WMoSe4 in Pmma (+3% biaxial strain in the (100) plane) was studied in PBE+D3(BJ), where its computed direct gap E$_{g}$,dir equals 1.178 eV. In the lab, unstrained WMoSe4 (alloy, P63/mmc) shows a smallest direct gap of 1.6 eV (80 K, reflectance).
hexagonal GaN was studied in PW91, where its average electron effective mass equals 0.16 m_0. Measurements on it find an electron mass of 0.2 m_e (wurtzite, 300 K).
Within r²SCAN+rVV10, IPSn in P3m1, #156 is found to have an E$_{form}$ of -0.17 eV per atom.
Within PET-OMAD-S (machine-learned potential), B2 RuTa in Pm$\bar{3}$m, #221 (remark: without LO-TO splitting) is found to have an ω$_{max}$(Γ) of 166 cm-1.
Within PBE, Ba2TiTaO6 in P4/mmm (-2% biaxial strain in the (001) plane) is found to have an average DOS within approximately ±0.2 eV of the Fermi level of 0.226 states/eV per atom, a total energy per atom referenced to zero strain of 12.72 meV/atom and an average in-plane normal stress (+ tensile, − compressive) of -7.807 GPa.
w-BN in P63mc was studied in PBE+D3(BJ), where its Debye temperature (elastic) equals 1913 K. Experiment gives BN (P63mc) a Debye temperature of 1460 K (w-BN (wurtzite)).
Within PBE, cubic GaSb (lattice parameters set to AlSb values) is found to have a B$_{0}$ of 45 GPa. Experimentally, unstrained GaSb (F-43m) has a bulk modulus of 57 GPa.
AgO$_{3}$Ta in R$\bar{3}$c, #167 (+4.5% axial strain along [1$\bar{1}$00] at fixed cross-section) was studied in HSE06@PBE, where its computed direct gap E$_{g}$,dir equals 3.760 eV.
GeSi$_{15}$ in P3m1, #156 (+1.2% shear, axes [0001] and [11$\bar{2}$0]) was studied in PBEsol (remark: doubtful: the gap is so narrow that the bands may be inverted), where its directionally averaged hole effective mass (harmonic mean) equals 0.247 m_0.
Ge$_{3}$HfO$_{8}$ in P$\bar{4}$2m, #111 was studied in SevenNet-l3i5 (machine-learned potential), where its E$_{form}$ equals -1.91 eV per atom.
MoN$_{4}$NbTaW in Pmm2, #25 (+4.5% shear, axes [100] and [010]) was studied in CHGNet 0.3.0 (machine-learned potential), where its total energy per atom referenced to zero strain equals 4.099 meV/atom and its shear stress τ equals 2.607 GPa.
Cd$_{2}$MgSe$_{6}$Zn$_{3}$ in P31m, #157 (+2.4% axial strain along [1$\bar{1}$00] at fixed cross-section) was studied in LDA, where its average electron effective mass equals 0.09 m_0.
Within PET-OMat-S (machine-learned potential), SSe$_{3}$Sr$_{4}$ in R$\bar{3}$m, #166 (uniaxially strained by -0.5% along [11$\bar{2}$0]) is found to have an atomic volume of 30.3 Å³ per atom.
Fe$_{3}$NiPdPt in Amm2, #38 (uniaxially strained by +0.8% along [100]) was studied in PBE, where its average DOS within approximately ±0.4 eV of the Fermi level equals 0.796 states/eV per atom, its degree of spin polarisation around E$_{F}$ equals -53.40 %, its maximum site-projected spin moment equals 2.925 μB, its total energy per atom referenced to zero strain equals 0.572 meV/atom and its σ (uniaxial, tension positive) equals 1.931 GPa.
Within PBEsol, F$_{3}$Y in R$\bar{3}$c, #167 is found to have an average high-frequency dielectric constant of 1.986, a n$_{∞}$ (orientational average) of 1.409 and a birefringence n$_{∥}$ − n$_{⊥}$ relative to the optic axis of 0.000. Measurements on F3Y (Pnma) find an electronic permittivity of 2.453 (along c, 295 K, polarized infrared reflectance) and a refractive index of 1.46 (at 2500 nm).
Within PBE, C$_{2}$TaZr in R$\bar{3}$m, #166 (+2.4% shear, axes [0001] and [1$\bar{1}$00]) is found to have an average DOS within approximately ±0.2 eV of the Fermi level of 0.292 states/eV per atom, a ⟨v$_{F}$⟩ of 7.118 10⁵ m/s, a total energy per atom referenced to zero strain of 4.972 meV/atom and a shear stress τ of 5.449 GPa.
Au$_{2}$CdLiPd$_{4}$ in Pmmm, #47 was studied in PET-OMat-S (machine-learned potential), where its wavenumber of the lowest-lying optical phonon at the Brillouin zone centre (negative if imaginary) equals 48.49 cm-1.
BiSc in Fm$\bar{3}$m, #225 was studied in PBEsol, where its B$_{0}$ equals 65 GPa.
BaHf$_{2}$O$_{6}$Sr in P4/mmm, #123 (7.5 GPa) was studied in TPSS, where its computed direct gap E$_{g}$,dir equals 4.054 eV.
Within r2SCAN, tetragonal AgInS$_{2}$ is found to have an atomic volume of 24.6 Å³ per atom. As measured, it has a volume of 24.16 Å³/atom (diffraction).
Ge$_{4}$SiSn in C2, #5 was studied in SevenNet-l3i5 (machine-learned potential), where its E$_{form}$ equals 0.18 eV per atom.
A 2D sheet of S$_{4}$WZr (uniaxial strain ε$_{yy}$ = -1%, y in-plane and ⊥ shortest lattice vector) was studied in PET-OMAD-S (machine-learned potential), where its total energy per atom referenced to zero strain equals 0.814 meV/atom and its σ$_{2D}$ (uniaxial, tensile positive) equals -0.819 N/m.
Within MS2, InN$_{3}$Sc$_{2}$ in P$\bar{3}$m1, #164 is found to have an atomic volume of 11.8 Å³ per atom.
Within SevenNet-0 (machine-learned potential), Cd$_{2}$GeN$_{4}$Si in Pc, #7 is found to have an atomic volume of 12.9 Å³ per atom.
CoNiSi$_{2}$ in Pmn2$_{1}$, #31 (+3.38% shear, axes [001] and [010]) was studied in PBE, where its average DOS within approximately ±0.2 eV of the Fermi level equals 0.325 states/eV per atom.
Within LDA+U, YAu2 in P6/mmm (at 3 GPa) (remark: doubtful) is found to have a ⟨v$_{F}$⟩ of 5.339 10⁵ m/s.
Within PW91, CdMnTe2 in Cmmm is found to have a net magnetization of 0.00 μB/atom.
chalcopyrite CuGaS$_{2}$ was studied in PBE, where its directionally averaged hole effective mass (harmonic mean) equals 0.351 m_0. In experiments on CuGaS2 (I-42d), the hole mass is 0.69 m_e (chalcopyrite).
Within MACE-MPA-0 (machine-learned potential), AlGa$_{3}$N$_{6}$Sc$_{2}$ in P3m1, #156 (uniaxially strained by -1% along [0001]) is found to have a total energy per atom referenced to zero strain of 1.270 meV/atom and a σ (uniaxial, tension positive) of -3.997 GPa.
trigonal Se in P3$_{2}$21, #154 ((0001) plane strained biaxially by +1.6%, remaining dimensions unchanged) was studied in PBE+D3(BJ), where its computed bandgap energy equals 0.53 eV. Measurements on unstrained Se (P3121) find a band gap of 1.8 eV (0 K).
Within LDA, α-PbO2-type H$_{2}$Mg (Pca2₁ before geometry optimization) (remark: doubtful: it includes the strain energy of another functional's geometry) is found to have an energy difference ΔE with respect to the Pbcn phase of 0.010 meV/atom.
Within AM05, LuVCd in I4mm (remark: not the ground state) is found to have a net magnetization of 1.11 μB/atom.